DFT results

With DFT-LDA, we obtain for Sc<sub>2</sub>GaN<sub>3</sub> (P-1, No. 2) a calculated largest eigenvalue gap in the neighborhood of the Fermi level of 0.743 eV and a calculated E<sub>LUMO</sub> − E<sub>HOMO</sub> of 0.743 eV. With B3LYP+D3(BJ)-ATM, we obtain for N substituting for O (site 3 of 3) in Ta2O5 (Cmmm) (under +0.8% of biaxial strain in the (001) plane, 20% N) a calculated largest eigenvalue gap in the neighborhood of the Fermi level of 1.036 eV and a calculated E<sub>LUMO</sub> − E<sub>HOMO</sub> of 0.000 eV. As measured, undoped Ta2O5 (phase not stated) has a band gap of 4.0 eV (approximate). Calculations on the (001) surface of VF2 (P42/mnm) (4.9 Å film) with GGA-PBEsol yield a work function of 2.80 eV. With SCAN, we obtain for Sc4Au4SnGe3 (P-43m) a m<sub>h</sub>* (harmonic average over directions) of 0.229 m0 and a ΔH<sub>mix</sub> relative to ScAuSn (F-43m) and ScAuGe (F-43m) of 10.91 meV per atom. With RPBE, we obtain for the (001) surface of NaCl-type SnSe (9.0 Å thick film) an ionization potential of 4.18 eV. Experimentally, SnSe (orthorhombic (GeS-type, Pnma)) has an ionisation energy of 4.92 eV ((100) face, XPS secondary cut-off). Calculations on the (010) surface of orthorhombic KCNS (13.1 Å thick film) with GGA-PBE yield an electron affinity (EA) of 1.77 eV. Calculations on AlIn<sub>2</sub>Ga<sub>9</sub>Se<sub>3</sub>S<sub>9</sub> (P31m, No. 157) with MACE-MPA-0+D3(BJ) (machine-learned potential) yield a heat of formation of -0.68 eV atom⁻¹. Calculations on the (100) surface of PtNiSi<sub>2</sub> (Pmn2<sub>1</sub>, No. 31) (5.3 Å thick film) with r²SCAN (remark: doubtful: it includes the strain energy of another functional's geometry) yield a surface energy per unit area of 1.68 J/m^2. With GGA-PBE, we obtain for ordered NiGe<sub>0.625</sub>Si<sub>0.375</sub> (Pm, No. 6) a heat of formation of -0.37 eV atom⁻¹. With SevenNet-l3i5 (machine-learned potential), we obtain for the (11-20) surface of BaSrHgAs<sub>2</sub> (P3m1, No. 156) (6.9 Å thick film) a surface energy per unit area of 0.26 J/m^2. Calculations on ordered Si<sub>0.5</sub>Ge<sub>0.25</sub>Sn<sub>0.25</sub> (R3m, No. 160) with HSE yield a calculated lowest direct bandgap of 0.565 eV. Calculations on Se<sub>2</sub>S (P1, No. 1) with optB88-vdW yield a mean atomic volume of 25.8 A^3/atom. With PBE+D3, we obtain for a neutral B interstitial in B4NP3 (Pmm2) (32-atom cell) a calculated largest eigenvalue gap in the neighborhood of the Fermi level of 0.749 eV and a calculated E<sub>LUMO</sub> − E<sub>HOMO</sub> of 0.000 eV. With revPBE+D3(BJ), we obtain for Si substituting for Ga (site 1 of 2) in In3Ga2AlP6 (P3m1) (1 in 6) (remark: doubtful: the moment doesn't fit the electron count, so bands are partly filled on this k-mesh) a calculated largest eigenvalue gap in the neighborhood of the Fermi level of 0.241 eV and a calculated E<sub>LUMO</sub> − E<sub>HOMO</sub> of 0.000 eV. With GGA-PBEsol, we obtain for the (110) surface of body-centered cubic V (6.3 Å thick film) a work function of 4.92 eV. When V (Im-3m) is measured, the work function is 4.3 eV (bulk). Calculations on ordered Zr<sub>0.5</sub>Ti<sub>0.5</sub>O<sub>2</sub> (I-4m2, No. 119) with HSEsol yield a calculated lowest direct bandgap of 4.029 eV. In the lab, Zr0.5Ti0.5O2 (alloy, Pbcn) shows a band gap of 3.65 eV (diffuse reflectance at room temperature). Calculations on the (110) surface of CsCl-type AgSc (7.2 Å thick film) with PET-MAD-S 1.6 (machine-learned potential) yield a surface energy per unit area of 1.29 J/m^2. Calculations on a neutral phosphorus-site vacancy (next to 1 Ga and 3 In) in In<sub>2</sub>GaP<sub>2</sub>Sb (P3m1, No. 156) (supercell size: 24 atoms, reference: pure elements) with PBE+D3(BJ) (remark: doubtful: it includes the strain energy of another functional's geometry) yield an E<sub>form</sub> of 1.83 eV. With GGA-PBE, we obtain for the (11-20) surface of ZnSnN<sub>2</sub> (R3m, No. 160) (3.4 Å thick film) a surface energy per unit area of 0.94 J/m^2. Calculations on LaAc3 (Pm-3m) with r²SCAN yield a density of 7.757 g/cm³, an avg. NN distance r<sub>NN</sub> of 3.959 Å, a lattice parameter a of 5.599 Å, an average distance from Ac to its 12 nearest neighbors of 3.959 Å and an average distance from La to its 12 nearest neighbors of 3.959 Å. Calculations on a zirconium-for-titanium substitution in ScTiN<sub>2</sub> (Pmmn, No. 59) (1 out of 8) with GGA-PBE yield a DOS near E<sub>F</sub> (about ±0.4 eV) of 0.295 states/eV per atom. Calculations on the (010) surface of MoPAs (Cmc2<sub>1</sub>, No. 36) (11.6 Å thick film) with GGA-PBEsol yield a DOS near E<sub>F</sub> (about ±0.2 eV) of 0.355 states/eV per atom. Calculations on the (111) surface of gamma′-TiCo<sub>3</sub> (10.2 Å thick film) with GGA-PBE (remark: doubtful: it includes the strain energy of another functional's geometry) yield a surface energy per unit area of 2.27 J/m^2. With PBE+D3, we obtain for Se substituting for Cl in rock-salt NaCl (Fm-3m) (1 in 16) a calculated largest eigenvalue gap in the neighborhood of the Fermi level of 3.914 eV and a calculated E<sub>LUMO</sub> − E<sub>HOMO</sub> of 0.000 eV. Measurements on undoped NaCl (NaCl type, Fm-3m) find a band gap of 8.5 eV.